First-principles data

Formula	Space group	System	Method	Result	expt.
TlCaO$_{6}$Cl	P312, No. 149	-	HSE	calculated smallest valence-to-conduction band gap at the same k-point 2.644 eV	-
indium(III) phosphide (InP)	-	-	r²SCAN0	calculated bandgap energy 2.5 eV	band gap 1.35 eV (300 K)
Sc$_{2}$HgSe$_{4}$	P-42m, No. 111	with the lattice vectors of HgGa$_{2}$Se$_{4}$	mBEEF	calculated smallest valence-to-conduction band gap at the same k-point 1.325 eV	-
CoFeSrSi$_{2}$	I-4m2, No. 119	ε$_{biax}$ = +2.25% in the (001) plane, all other strains zero	HISS	calculated bandgap energy 0.0 eV	-
Zn$_{3}$Au$_{2}$Rh	P4/mmm, No. 123	-	r²SCAN	c-axis resistivity scaling figure of merit (ρ$_{0λ}$) 12.45 10⁻¹⁶ Ω m²	-
YScCu2	Fm-3m	-	HSE	volume per atom 19 Å³/atom	-
Al$_{2}$InNAs$_{2}$	I-4m2, No. 119	+2% (001) biaxial strain	SevenNet-0 (machine-learned potential)	energy relative to the unstrained structure 4.068 meV atom⁻¹; mean in-plane normal stress in the tension-positive convention 1.823 GPa	-
Al$_{2}$Ti$_{3}$Zr$_{3}$Si	P-62m, No. 189	with the lattice vectors of Zr$_{3}$Ti$_{3}$Sn$_{2}$Si	HISS	N(E) within ~0.2 eV of E$_{F}$ 0.576 states/eV per atom	-
NaIF$_{6}$	R-3, No. 148	-	PBEsol+SOC	lowest zone-center optical phonon frequency (negative if imaginary) 36.88 cm⁻¹	-
In$_{2}$AgNaSe$_{3}$Te	P1, No. 1	-	LMBJ	m$_{e}$* 0.23 m_0	-
Zr2HfS2Se4	P3m1	-	r²SCAN+rVV10	calculated smallest valence-to-conduction band gap at the same k-point 1.228 eV	-
wurtzite cadmium(II) sulfide	-	-1.5% uniaxial deformation along [1-100]	OFR2	volume per atom 25 Å³/atom	unstrained CdS (P63mc): volume 25.12 Å³/atom (diffraction)
cadmium(II) oxide (CdO)	P3$_{2}$21, No. 154	with the lattice vectors of HgO	rVV10	N(E) within ~0.4 eV of E$_{F}$ 0.273 states/eV per atom; largest normal-mode wavenumber at the simulation cell's Brillouin-zone center 378.4 cm⁻¹	-
ordered Sn$_{0.3}$Ge$_{0.6}$Si$_{0.1}$	R3m, No. 160	-	r²SCAN	calculated bandgap energy 0.0 eV	-
CoRu$_{3}$La$_{2}$	R-3m, No. 166	-	SevenNet-l3i5 (machine-learned potential)	elastic stiffness c11 142.2 GPa; elastic stiffness c12 142.9 GPa; elastic stiffness c13 105.8 GPa; elastic stiffness c33 127.3 GPa; elastic stiffness c44 9.96 GPa	-
CdRb$_{2}$F$_{4}$	I4/mmm, No. 139	-	GGA-PBEsol	volume per atom 19 Å³/atom	-